Calculated properties

orthorhombic Ta2O5 (Cmmm, no. 65), palladium atom occupying a tantalum lattice site (PdTa), 12.5% Pd; MS0; calculated largest E_g near the Fermi energy 1.127 eV; calculated E_LUMO − E_HOMO 0.083 eV; vs lab value: undoped Ta2O5 (phase not stated): band gap 3.9 eV
WSnS2Se2 (P-6m2); HISS; density of states within about 0.4 eV of the Fermi energy 0.182 states/eV per atom
(100)-oriented tetragonal Pd2ZnIn2 surface (P4/mbm, no. 127), 3.4 Å film; optPBE-vdW; electron work function 4.42 eV
monoclinic MoReS2Se2 (Pm, no. 6), sheet, 2 layers; rev-vdW-DF2; electron work function 4.52 eV
orthorhombic Mg6Sc6Zr2Ti (Fmmm, no. 69); DFT (r2SCAN); E_f -0.04 eV atom⁻¹
trigonal Ti2WRu6Al3 (P-3m1, no. 164); DFT (r2SCAN); cell parameter a 4.296 Å; unit-cell parameter c 10.50 Å
(100)-oriented tetragonal MgPd8 surface (I4/mmm, no. 139), 12.4 Å film; r2SCAN+SOC; electron work function 4.63 eV
hexagonal CaLaPt2Ni6B2 (P6/mmm, no. 191), neutral lanthanum on the platinum site (LaPt), 36-atom cell, from the pure elements; AM05 (remark: doubtful: it includes the strain energy of another functional's geometry); formation enthalpy 0.64 eV
(11-20)-oriented hexagonal TiCrAlC surface (P-6m2, no. 187), 7.3 Å film; hybrid DFT (HSE06) (remark: doubtful); electron work function 3.53 eV
BaMnS2O8 (P321), neutral Li interstitial, 36-atom cell; rev-vdW-DF2+U (remark: doubtful: the moment doesn't fit the electron count, so bands are partly filled on this k-mesh); net spin magnetisation per cell 14.67 μ_B; maximum spin magnetic moment on a single atom 4.578 μ_B
La4InCl5 (P-1), neutral Cl interstitial, 30-atom cell, from the pure elements; SG4 (remark: doubtful: it includes the strain energy of another functional's geometry); formation enthalpy -2.88 eV
thortveitite-type Lu2Si2O7, hydrogen atom occupying an oxygen lattice site (HO) (site 3 of 3), 1 in 28; vdW-DF-cx; calculated largest E_g near the Fermi energy 2.989 eV; calculated E_LUMO − E_HOMO 0.865 eV; vs lab value: undoped Lu2Si2O7 (C2/m): optical gap 7.15 eV (10 K, exciton peak in synchrotron VUV luminescence excitation)
monoclinic TaNbSnO6 (Cm, no. 8); BLYP; E_f -2.68 eV atom⁻¹
tetragonal Nb14VSn (P4/mmm, no. 123), molybdenum atom occupying a niobium lattice site (Mo_Nb) (site 3 of 5), 1 in 28; r2SCAN+SOC; energy of substitution -0.09 eV
orthorhombic B3P2Sb (Imm2, no. 44), gallium atom occupying a boron lattice site (GaB) (next to 3 P and 1 Sb), 1 in 27; DD-PBE0; calculated largest E_g near the Fermi energy 1.083 eV; calculated E_LUMO − E_HOMO 1.083 eV
Sc8Ag4ZnCd3 (Fmm2); PET-OMat-S (machine-learned potential); S-wave velocity of the polycrystalline material 2.288 km/s; θ_D from the mean sound velocity 276.8 K
tetragonal Ba4MgIn (P4/mmm, no. 123); OFR2; calculated band gap 0.00 eV
tetragonal Hf2Zr2Ir2CoNi (P-4m2, no. 115); DFT (r2SCAN); net spin moment 0.24 μB/atom
(100)-oriented tetragonal CeFe2P2 surface (I4/mmm, no. 139), 7.6 Å film; DFT (r2SCAN); surface energy σ 1.88 J m⁻²
rhombohedral Pd5Ni (R32, no. 155); MEAM (force field); shear modulus (VRH average) 54.65 GPa; E_Hill 149.7 GPa; c11 280.7 GPa; c12 166.5 GPa; c13 133.2 GPa; c33 290.5 GPa
trigonal Al5BN3As3 (P3m1, no. 156), oxygen atom occupying a nitrogen lattice site (ON) (site 1 of 3), 1 in 12; mBEEF; density of states within about 0.4 eV of the Fermi energy 0.096 states/eV per atom
triclinic Pt14BiSi20 (P1, no. 1), far pair; hybrid DFT (HSE06); density of states within about 0.4 eV of the Fermi energy 0.216 states/eV per atom
monoclinic HfZrMoO6 (Cm, no. 8); r2SCAN+rVV10 (remark: doubtful: it includes the strain energy of another functional's geometry); E_f -3.23 eV atom⁻¹
AgCuAl2Te4 (I-42m), Zn substituting for Al, 1 in 8; DFT (r2SCAN); cell parameter a 6.080 Å; unit-cell parameter c 12.50 Å; doped-site bond distance d_avg, averaged over the 4 nearest neighbours 2.652 Å; volume change per atom -0.291 %
(010)-oriented monoclinic GdNbO4 surface, 5.5 Å film; HISS; calculated band gap 6.31 eV; vs lab value: bulk GdNbO4 (monoclinic fergusonite, C2/c): band gap 4.93 eV (powder, UV-vis diffuse reflectance)
tetragonal Hf2ZrGeO8 (I-42m, no. 121); hybrid DFT (HSE06); calculated largest E_g near the Fermi energy 6.032 eV; calculated E_LUMO − E_HOMO 6.032 eV
monoclinic Zr2VS4Te2 (Cm, no. 8); HSE06+D3(BJ) (remark: doubtful: it includes the strain energy of another functional's geometry); E_f -1.31 eV atom⁻¹
tetragonal Cs2NbOCl5 (I4mm, no. 107), neutral cesium monovacancy (VCs), 36-atom cell; v2-sregTM; net spin magnetisation per cell 1.006 μ_B; maximum spin magnetic moment on a single atom 0.174 μ_B
Ti3Cr2C2N3 (R-3m); DFT (r2SCAN); cell parameter a 3.016 Å; unit-cell parameter c 36.02 Å
trigonal Zr3Co2PdAl3 (P31m, no. 157), neutral zirconium monovacancy (VZr), 27-atom cell, from the pure elements; PET-OMAD-S (machine-learned potential); formation enthalpy 3.59 eV
tetragonal MgPd5Te (P4/mmm, no. 123); SOGGA; density of states within about 0.4 eV of the Fermi energy 0.306 states/eV per atom
AuCuIn4 (P4/mmm), (101) surface, 11.1 Å film; DFT (PBEsol); density of states within about 0.2 eV of the Fermi energy 0.452 states/eV per atom